Calculated properties

| compound | symmetry | system | experimental value | method | remark | result |
|---|---|---|---|---|---|---|
| ordered Al0.25Ga0.75SnS | Pm, #6 | external pressure of 3 GPa | - | HSE06 | doubtful: the cells may differ in a second way, such as a distortion that only some of them made, so their differences needn't come from the stated change | density of states N(E) averaged over approximately E_F ± 0.4 eV 0.216 states/eV per atom |
| Zn2InPN4 | I-4, #82 | - | - | MACE-MPA-0 (machine-learned potential) | - | bulk modulus B 144 GPa |
| PbMgSeTe | P2/m, #10 | - | - | HSE06 | - | calculated band gap E_g 0.7 eV |
| Mn4P3 | C2/m, #12 | at the lattice parameters of Mn4As3 | - | PBEsol+DMFT | - | calculated band gap E_g 0.0 eV |
| GdPd2In3 | P6/mmm, #191 | - | - | SevenNet-l3i5 (machine-learned potential) | - | formation energy per atom -0.5 eV per atom |
| Ca3Ga3Si2SbO14 | P321, #150 | - | - | mBJ | - | electron band mass 0.66 m_e |
| Ag2CuPO4 | P1, #1 | uniaxially strained by -1.6% along [001] | - | HSE06 | - | mean atomic volume 13 Å³ per atom |
| NaLiVF6 | P312 | - | - | OFR2 | - | formation energy per atom -2.9 eV per atom |
| In2B4PSb5 | P3m1, #156 | - | - | PET-MAD-S 1.6 (machine-learned potential) | - | formation energy per atom 0.3 eV per atom |
| BaHfN2O8 | P-3m1, #164 | - | - | SCAN | - | electron band mass 0.73 m_e |
| Sr2LuAsO6 | C2/m, #12 | - | - | HSE06 | - | calculated minimum direct band gap 5.519 eV |
| ordered Al0.2Sc0.8N | I4/m, #87 | - | - | r2SCAN | - | direction-averaged hole mass m_h (harmonic mean) 0.385 m_e; shear modulus (VRH average) 163.7 GPa; Hill-averaged Young's modulus 392.9 GPa; C11 422.1 GPa; C12 119.8 GPa |
| Zn2OSe | P4/nmm | - | - | SevenNet-l3i5 (machine-learned potential) | without LO-TO splitting | maximum zone-center phonon frequency (no LO-TO splitting) 426 cm⁻¹ |
| Sr2Hg2InGa5 | C2 | - | - | LDA | - | density of states N(E) averaged over approximately E_F ± 0.2 eV 0.319 states/eV per atom |
| tetragonal strontium titanium oxide | I4/mcm, #140 | - | SrTiO3 (cubic perovskite, Pm-3m): highest zone-centre phonon 544 cm⁻¹ (single crystal, 300 K, infrared ellipsometry) | PBEsol | without LO-TO splitting | maximum zone-center phonon frequency (no LO-TO splitting) 819 cm⁻¹ |
| Zr4Pt7Ge6 | Im-3m, #229 | external pressure of 2.5 GPa | - | PBEsol | - | mean atomic volume 16 Å³ per atom |
| Te3Se4 | C2/m, #12 | - | - | vdW-DF3-opt2 | - | density of states N(E) averaged over approximately E_F ± 0.2 eV 0.145 states/eV per atom |
| Cs2CuBrCl6 | I4/mmm, #139 | +4.5% [001]/[100] shear strain | - | CAM-B3LYP | - | calculated minimum direct band gap 4.191 eV |
| Ru2Cu3 | R-3m | - | - | HSEsol | - | calculated band gap E_g 0.0 eV |
| Sc6ZnS2 | P-62m, #189 | - | - | r2SCAN | - | calculated band gap E_g 0.0 eV |
| tetragonal CsAuBr3 perovskite | I4/mmm, #139 | under biaxial strain of -0.8% in the (001) plane | - | r2SCAN | - | perpendicular strain ε_⊥ along the (001) normal 0.240 % |
| Mn2Ga5 | P4/mbm, #127 | - | a = 8.803, c = 2.694 Å (Mn2Hg5 type) | r2SCAN | - | lattice constant a 8.800 angstrom; c 2.693 angstrom; ρ_calc 7.302 g/cm3; mean distance to the closest neighbouring atom 2.625 angstrom; shortest center-to-vertex distance in the Mn coordination polyhedron 2.603 angstrom; longest Mn bond length in the first coordination shell 2.722 angstrom |
| TaPt2SSe5 | P3m1, #156 | - | - | HSE06 | doubtful: it includes the strain energy of another functional's geometry | formation energy per atom -0.6 eV per atom |
| Ca3SiN3 | R-3 | - | - | r2SCAN | - | calculated minimum direct band gap 0.916 eV |
| TaCu5 | Cmmm, #65 | - | - | PBEsol | - | formation energy per atom 0.2 eV per atom |
| beta-GaS | P63/mmc | +1.5% uniaxial strain along [11-20], other dimensions held | - | r2SCAN+D4 | - | direction-averaged hole mass m_h (harmonic mean) 0.555 m_e |
| Sc3InAlN5 | R3m | - | - | r2SCAN | - | mean atomic volume 11 Å³ per atom |
| LaCrC2 | Amm2, #38 | - | - | PET-OMat-S (machine-learned potential) | without LO-TO splitting | maximum zone-center phonon frequency (no LO-TO splitting) 959 cm⁻¹ |
| PdNi5 | C2/m, #12 | nonmagnetic calculation | - | r2SCAN | doubtful: it includes the strain energy of another functional's geometry | total energy relative to the FM-initialised calculation 131.6 meV per Ni atom |
| bismuth cobaltite | R3m, #160 | - | - | CHGNet 0.3.0 (machine-learned potential) | - | mean atomic volume 12 Å³ per atom |
| TaPd | P4/mmm, #123 | - | - | SevenNet-l3i5 (machine-learned potential) | - | bulk modulus B 206 GPa |
| Ti3Co2NiSi3 | Cm, #8 | - | - | r2SCAN | - | lattice constant a 13.15 angstrom; lattice constant b 3.811 angstrom; c 5.698 angstrom; ρ_calc 5.199 g/cm3; mean distance to the closest neighbouring atom 2.360 angstrom; conventional-cell β 115.2 deg |